DFT results

formula & symmetry & case & observed & method & volume [Å3/atom] \\
\hline
chalcopyrite AgAlS2 & - & at 1 GPa & AgAlS2 (I-42d) at ambient pressure: volume = 20.80 Å³/atom (diffraction) & HSE12 & 21.0 \\
rhombohedral Al4C3 & #166 & - & volume = 11.42 Å³/atom (diffraction) & r²SCAN+rVV10 & 11.4 \\
C2H10N2O5 & P21212 & at 8 GPa & C2H10N2O5 (P21212) at ambient pressure: volume = 8.27 Å³/atom (diffraction) & PET-MAD-S 1.6+D3(BJ) (machine-learned potential) & 6.4 \\
C10H12N2O8Te2 & #2 & - & - & HSE06+D3 & 10.9 \\
Co2NiTi & #123 & at 5 GPa & - & MACE-MPA-0 (machine-learned potential) & 11.5 \\
Al2In2STe3 & #156 & - & - & r²SCAN+D3(BJ) & 31.1 \\
Ca3FeRuO8 & R3m & - & - & DFT-r2SCAN & 12.9 \\
Ga4MnNi5 & #123 & - & - & BEEF-vdW & 12.6 \\
Br3Hg & #5 & - & - & PET-OMat-S (machine-learned potential) & 44.0 \\
GeO3Sn & #148 & - & - & r²SCAN+rVV10 & 14.6 \\
GeMn4Si3Sr2 & #38 & at 8 GPa & - & SevenNet-0 (machine-learned potential) & 16.5 \\
Pd5Ag2Te & I4mm & +1.2% uniaxial strain along [001] & - & DFT-r2SCAN & 16.6 \\
CrRh6Ru2 & #12 & - & - & DFT-PBEsol & 13.2 \\
Se4TeZn & #13 & - & - & AM05 & 28.4 \\
MgFeSn & P4/nmm & spins parallel & - & TM & 18.3 \\
In5GaS8 & I-4 & - & - & DFT-r2SCAN & 23.4 \\
AlB4P5 & #44 & - & - & DFT-PBEsol & 13.1 \\
Ca3O6Ta & #12 & +4.5% biaxial strain in the (100) plane & - & DFT-PBEsol & 14.1 \\
CuHfPb & #194 & - & - & DFT (LDA) & 18.2 \\
CrS4Zn2 & #40 & - & - & rev-vdW-DF2 & 21.5 \\
BaMnP2V & #119 & - & - & MACE-MPA-0 (machine-learned potential) & 19.9 \\
Al5MnOs6 & #65 & - & - & MACE-MPA-0 (machine-learned potential) & 13.6 \\
In2KO2Tl & #8 & at 4 GPa & - & DFT-PBEsol & 19.3 \\
Fe7Mn & #225 & - & - & DFT-r2SCAN & 12.5 \\
AlNb2TaV2 & #12 & - & - & DFT-PBEsol & 15.8 \\
C6Cl3F3 & #15 & - & - & rev-vdW-DF2 & 15.5 \\
USn & R-3m & - & - & DFT-r2SCAN & 23.9 \\
MgInAlSe4 & I-4 & - & - & DFT-PBEsol & 26.7 \\
Ga4Mn2Sc & #139 & - & - & MACE-MPA-0 (machine-learned potential) & 15.4 \\
Nb3WC2N2 & P3m1 & - & - & WC & 10.5 \\
KLaTe4 & #125 & - & - & PET-OMat-S (machine-learned potential) & 37.3 \\
Y3Fe2Au & P4/mmm & - & - & PET-OMat-S (machine-learned potential) & 21.3 \\